DFT results

[r²SCAN+D3(BJ)-ATM] LaAuPdGe2 (space group I-4m2): volume per atom = 19.9 Å³/atom
[HISS] A15 Mo3Sn: volume per atom = 16.1 Å³/atom
[DFT-r2SCAN] Cu3S2 (space group R32): volume per atom = 15.1 Å³/atom
[DFT-HSE06] NiSn (space group P6_3/mmc): volume per atom = 16.9 Å³/atom; vs expt.: volume 18.18 Å³/atom (diffraction)
[DFT-r2SCAN] SrIn5 (space group P6/mmm): volume per atom = 27.7 Å³/atom
[MS0] SrNi2Zn3 (space group P6/mmm): volume per atom = 16.3 Å³/atom
[DFT-PBEsol] SnSi5 (space group Cmc2_1): volume per atom = 23.6 Å³/atom
[PET-MAD-S 1.6 (machine-learned potential)] Ga2AlB3N2P4 (space group Cm): volume per atom = 13.1 Å³/atom